L21 Ni2CuSn: theory against experiment

Volume
- calculated, PET-OMat-S (machine-learned potential): 13.3 Å³/atom
- calculated, revPBE: 13.86 Å³/atom
- calculated, SG4: 12.85 Å³/atom
- calculated, AM05: 12.88 Å³/atom
- calculated, SevenNet-0 (machine-learned potential): 13.27 Å³/atom
- calculated, PET-MAD-S 1.6 (machine-learned potential): 12.95 Å³/atom
- calculated, PBE: 13.44 Å³/atom
- calculated, CHGNet 0.3.0 (machine-learned potential): 13.28 Å³/atom
- calculated, SevenNet-l3i5 (machine-learned potential): 13.3 Å³/atom
- calculated, HSE06: 13 Å³/atom
- calculated, LAK: 13.69 Å³/atom
- calculated, r2SCAN: 12.94 Å³/atom
- calculated, LDA: 12.46 Å³/atom
- calculated, PBEsol: 12.82 Å³/atom
- lab: 13.05 Å³/atom (diffraction)

Lattice constant a
- calculated, r2SCAN: 5.922 Å
- calculated, PBEsol: 5.897 Å
- calculated, PBE: 5.992 Å
- lab: 5.932 Å (diffraction)
- lab: 5.934 Å (D0_3)